First-principles data

At the linear response in r2SCAN level, Hf3Zr3RuIn2 (P-62m) shows a dimensionless e-ph coupling constant of 0.88. At the r2SCAN meta-GGA level, HfZrCu (Fmmm) shows an enthalpy of formation of -0.11 eV per atom. At the r2SCAN meta-GGA level, TlMoO₂F₃ (P2₁) shows a volume of 16.2 Å^3/atom. At the r2SCAN meta-GGA level, Y₂MgAgPb₂ (Immm) (non-spin-polarized) shows an enthalpy of formation of -0.50 eV per atom. According to r2SCAN+rVV10, Y₂Ni₂I (Cmcm) has a volume of 22.8 Å^3/atom. At the HSE06 hybrid DFT level, AlIBr₂ (Cm) shows a calculated band-gap energy of 3.61 eV. According to r2SCAN meta-GGA, LuAuO₂ (R3̄m) has a volume of 15.6 Å^3/atom. At the r2SCAN, from the optical spectrum level, BaRuP (P4/nmm) shows a Drude plasma energy ħω_p of 2.45 eV. At the evGW0 from r2SCAN level, BaSrTi2O6 (R3m) shows a minimum direct band gap (evGW0) of 4.42 eV. Experiment gives BaSrTi2O6 (alloy, Pm-3m) a smallest direct gap of 3.96 eV (film, optical transmittance). At the optB86b-vdW level, AcBiTe (P4/nmm) shows a mass density of 8.96 g cm⁻³, an energy above the convex hull of competing phases of -80 meV/atom and an electronic density of states at the Fermi level N(E_F) of 0.19 per eV per atom. At the G0W0@r2SCAN, before the exciton level, CsI₂Br (cesium bromodiiodide) (R3m) shows a calculated G₀W₀ quasiparticle gap (excitonic effects neglected) of 3.67 eV. At the linear response in PBEsol level, TiMo2AlC2 (P63/mmc) shows a dimensionless e-ph coupling constant of 0.47.